Calculated properties

SnScSbTe4, sheet; optB88-vdW; E_vac − E_CBM 3.84 eV
Ru4AsP (P4mm), germanium substitutional on arsenic, on 1 of 4 sublattice sites; DFT-PBEsol; electronic DOS in a window of about ±0.4 eV centered on the Fermi energy 1.010 states/eV per atom
Nb3Ta2CN4 (I4/mmm); DFT-PBEsol; bulk modulus 331 GPa
HfTiCrN3 (I4mm), (110) slab, 4.3-Å-thick slab; DFT-PBEsol; surface formation energy 1.41 J m⁻²
PtZrS2Se2 (Pm), 2D form, 2-layer; r2SCAN+rVV10; calculated minimum direct energy gap 1.001 eV
Ta4N5 (I4/m), sulfur substitutional on nitrogen (5-fold site), on 1 of 20 sublattice sites; DFT-r2SCAN; electronic DOS in a window of about ±0.4 eV centered on the Fermi energy 0.191 states/eV per atom
CaAl2Si2-type Cd2BaAs2; HSE06@PBE; calculated band gap E_g 0.81 eV; vs experiment: band gap = 0.4 eV (CaAl2Si2-type trigonal, ceramic, four-probe electrical resistivity versus temperature)
PbSi2 (P3m1), (11-20) slab, 4.2-Å-thick slab; rev-vdW-DF2; E_vac − E_CBM 4.46 eV
Al2AgCo (P4/mmm), neutral cobalt-on-silver antisite defect, 32-site supercell; DFT-r2SCAN; electronic DOS in a window of about ±0.4 eV centered on the Fermi energy 0.295 states/eV per atom; spin polarization near E_F 10.41 %; M_tot per cell 5.922 μB; largest single-site spin moment (m_max) 1.320 μB
Ag2CuSn (Pm), (010) surface, 16.0 Å film; DFT-PBEsol; surface formation energy 0.83 J m⁻²
CdTe; DFT (LDA); lattice parameter a 6.422 Å; vs experiment: a = 6.481 Å (cubic)
zinc-blende SiGe, (110) slab, H-capped slab of thickness 3.9 Å; DFT-PBEsol; ionization energy 4.96 eV